Task: estimate the DFT-r2SCAN result for Nb substituting for Ti in TiGeO4 (C2/c) (1 in 4).
Answer: lattice constant a 6.716 Å, lattice constant b 10.25 Å, lattice constant c 4.747 Å, mean distance from the doped site to its 8 nearest neighbours 2.106 Å and change in volume per atom 1.462 %

Task: estimate the DFT-PBEsol result for the point defect As_Si (site 2 of 5) in ordered TiSi0.875Ge0.125 (C2/m, No. 12) (substitution level 1/14).
Answer: lattice constant a 8.618 Å, lattice constant b 7.201 Å, lattice constant c 7.500 Å, mean distance from the doped site to its 12 nearest neighbours 2.801 Å and change in volume per atom 1.506 %

Task: estimate the DFT-PBE result for a sheet of WMoTe4.
Answer: lattice constant a 3.488 Å, lattice constant b 6.341 Å and height between the outermost atoms 4.161 Å

Q: What does DFT-PBEsol give for PtAu (P4/mmm)?
A: The lattice constant a is 2.801 Å, the lattice constant c is 12.22 Å, the density is 20.36 g/cm³, the mean distance to the nearest neighbour is 2.780 Å and the mean distance from Au to its 12 nearest neighbours is 2.863 Å.

Q: What does PBE+D3(BJ) give for Ga6SeS5 (Cm, No. 8)?
A: The lattice constant a is 15.64 Å, the lattice constant b is 3.646 Å, the lattice constant c is 11.44 Å, the density is 4.083 g/cm³, the mean distance to the nearest neighbour is 2.369 Å and the β of the conventional cell is 124.9 °.

Task: estimate the DFT-PBE result for MoGeSi (I4mm, No. 107).
Answer: lattice constant a 3.275 Å, lattice constant c 8.081 Å, density 7.535 g/cm³, mean distance to the nearest neighbour 2.636 Å and shortest distance between two atoms 2.634 Å

Task: estimate the DFT-PBEsol result for Ti substituting for Nb in Ta2NbN3 (P-6) (16.7% Ti).
Answer: lattice constant a 5.178 Å, lattice constant c 2.889 Å, mean distance from the doped site to its 6 nearest neighbours 2.144 Å and change in volume per atom -0.596 %

Task: estimate the DFT-r2SCAN result for the point defect O_N (next to 6 Nb) in TaNb2N3 (P-6m2, No. 187) (8.33% O substitution).
Answer: lattice constant a 2.946 Å, lattice constant c 8.658 Å, mean distance from the doped site to its 6 nearest neighbours 2.252 Å and change in volume per atom 0.135 %

Task: estimate the rev-vdW-DF2 result for the point defect Bi_Mo (next to 6 Te) in ordered MoSe0.5Te1.5 (P3m1, No. 156) (doped at 1 in 8, biaxially strained by -2.25% in the (0001) plane).
Answer: lattice constant a 3.362 Å, lattice constant c 14.90 Å, mean distance from the doped site to its 6 nearest neighbours 3.108 Å and change in volume per atom 6.093 %

Task: estimate the DFT-PBE result for the point defect Nb_W (next to 6 Mo and 2 W) in ordered W0.375Mo0.625 (Pmmm, No. 47) (16.7% Nb substitution).
Answer: lattice constant a 3.177 Å, lattice constant b 4.484 Å, lattice constant c 9.003 Å, mean distance from the doped site to its 8 nearest neighbours 2.760 Å and change in volume per atom 0.496 %

Task: estimate the DFT-PBE result for the point defect C_N (next to 2 In, 1 Sc and 3 Y) in Y2Sc2InN5 (C2/m, No. 12) (substitution level 1/15).
Answer: lattice constant a 10.94 Å, lattice constant b 3.344 Å, lattice constant c 8.225 Å, mean distance from the doped site to its 6 nearest neighbours 2.391 Å and change in volume per atom 0.849 %

Q: What does DFT-r2SCAN give for Al substituting for Si in ThSiS (I4/mmm) (1 in 10)?
A: The lattice constant a is 3.912 Å, the lattice constant c is 17.30 Å, the mean distance from the doped site to its 8 nearest neighbours is 2.955 Å and the change in volume per atom is 0.510 %.

Task: estimate the DFT-r2SCAN result for In2Ga2AlSb5 (C2221).
Answer: lattice constant a 6.308 Å, lattice constant b 31.61 Å, lattice constant c 6.311 Å, density 5.305 g/cm³, mean distance to the nearest neighbour 2.707 Å and mean distance from Ga to its 4 nearest neighbours 2.681 Å

Q: What does DFT-PBE give for delta-Ni2Al3 (P-3m1)?
A: The lattice constant a is 4.036 Å, the lattice constant c is 4.920 Å, the density is 4.746 g/cm³, the mean distance to the nearest neighbour is 2.446 Å and the mean distance from Ni to its 11 nearest neighbours is 2.553 Å.
Measurements on it find a = 4.028, c = 4.891 Å (hexagonal) and a density of 4.9 g/cm³.

Task: estimate the DFT-PBE result for HgTe (F-43m).
Answer: lattice constant a 6.657 Å, density 7.389 g/cm³, mean distance to the nearest neighbour 2.883 Å and shortest distance between two atoms 2.883 Å
Experimentally, it has a = 6.46 Å (coloradoite, cubic) and a density of 8.12 g/cm³ (zincblende, calculated from unit cell).

Task: estimate the DFT (LDA) result for Li2TaSbN4 (C2/m, No. 12).
Answer: lattice constant a 10.19 Å, lattice constant b 3.071 Å, lattice constant c 5.419 Å, density 7.391 g/cm³, mean distance to the nearest neighbour 2.120 Å and β of the conventional cell 99.20 °

Q: What does DFT-PBE give for GaAlNAs (R3m, No. 160)?
A: The lattice constant a is 3.549 Å and the lattice constant c is 18.25 Å.

Q: What does DFT-r2SCAN give for C15 ZrZn2 (Fd-3m, No. 227)?
A: The lattice constant a is 7.342 Å.
Experiment gives it a = 7.381 Å (MgCu2 type).

Task: estimate the DFT (LDA) result for ordered Ta0.5Nb0.5C (P-6m2, No. 187).
Answer: lattice constant a 3.662 Å and lattice constant c 4.366 Å

Q: What does DFT-PBE give for the point defect Se_Sb (site 3 of 3) in Ga8P3As2Sb3 (Pm, No. 6) (substitution level 1/6)?
A: The lattice constant a is 7.159 Å, the lattice constant b is 8.257 Å, the lattice constant c is 7.114 Å, the mean distance from the doped site to its 4 nearest neighbours is 2.640 Å and the change in volume per atom is -0.236 %.

Task: estimate the DFT-PBE result for the point defect Si_Bi in cubic Cs2AgBiCl6 (substitution level 1/4).
Answer: lattice constant a 10.86 Å, mean distance from the doped site to its 6 nearest neighbours 2.286 Å and change in volume per atom -2.247 %

Q: What does DFT-r2SCAN give for Fe substituting for Ga (site 1 of 2) in GaAlN2 (P3m1) (1 in 8)?
A: The lattice constant a is 3.146 Å, the lattice constant c is 10.19 Å, the mean distance from the doped site to its 4 nearest neighbours is 1.956 Å and the change in volume per atom is 0.244 %.

Task: estimate the PBE+D3(BJ) result for the point defect Ge_In in InGa3TeSe3 (P3m1, No. 156) (substitution level 1/4).
Answer: lattice constant a 3.902 Å, lattice constant c 16.21 Å, mean distance from the doped site to its 4 nearest neighbours 2.626 Å and change in volume per atom -0.803 %

Task: estimate the DFT-PBE result for the point defect Hg_Al in 2H delafossite CuAlO2 (substitution level 1/8).
Answer: lattice constant a 2.971 Å, lattice constant c 11.43 Å, mean distance from the doped site to its 6 nearest neighbours 2.210 Å and change in volume per atom 6.464 %

Task: estimate the DFT-PBEsol result for Fe3Co3O8 (R-3m, No. 166).
Answer: lattice constant a 5.617 Å and lattice constant c 14.10 Å

Q: What does DFT-PBEsol give for Sn substituting for Nb (next to 3 C and 3 N) in Hf4Nb2CN5 (P3m1) (25% Sn)?
A: The lattice constant a is 3.189 Å, the lattice constant c is 16.10 Å, the mean distance from the doped site to its 6 nearest neighbours is 2.774 Å and the change in volume per atom is 5.215 %.

Q: What does PBE+D3(BJ) give for Pt5S2Se8 (P-3m1)?
A: The lattice constant a is 3.731 Å and the lattice constant c is 23.92 Å.

Task: estimate the DFT-PBEsol result for ordered Ta0.25Nb0.75N (Imm2, No. 44).
Answer: lattice constant a 2.955 Å, lattice constant b 11.04 Å, lattice constant c 5.121 Å, density 10.26 g/cm³, mean distance to the nearest neighbour 2.187 Å and shortest distance between two atoms 2.179 Å

Q: What does DFT-PBE give for the point defect Si_Ga in GaAs (P-3m1, No. 164) (substitution level 1/18)?
A: The lattice constant a is 3.775 Å, the lattice constant c is 6.398 Å, the mean distance from the doped site to its 6 nearest neighbours is 2.616 Å and the change in volume per atom is -0.410 %.

Q: What does DFT-PBEsol give for the point defect Zn_Ge (site 1 of 2) in Ag5CuGe2 (Pmm2, No. 25) (25% Zn substitution)?
A: The lattice constant a is 4.549 Å, the lattice constant b is 5.699 Å, the lattice constant c is 4.896 Å, the mean distance from the doped site to its 12 nearest neighbours is 2.790 Å and the change in volume per atom is -1.373 %.

Q: What does DFT-PBE give for InS (Pnnm, No. 58)?
A: The lattice constant a is 4.884 Å, the lattice constant b is 10.68 Å, the lattice constant c is 3.997 Å, the density is 4.679 g/cm³, the mean distance to the nearest neighbour is 2.544 Å and the shortest distance between two atoms is 2.544 Å.
In the lab, InS (Pnnm) shows a = 4.451, b = 10.65, c = 3.946 Å (orthorhombic, single crystal, 275 K, single-crystal X-ray diffraction, on the paper's own axes) and a density of 5.18 g/cm³.

Task: estimate the rev-vdW-DF2 result for SnZnTe2 (R3m, No. 160).
Answer: lattice constant a 4.291 Å, lattice constant c 24.90 Å, density 5.511 g/cm³, mean distance to the nearest neighbour 2.727 Å and mean spacing of the layers 8.300 Å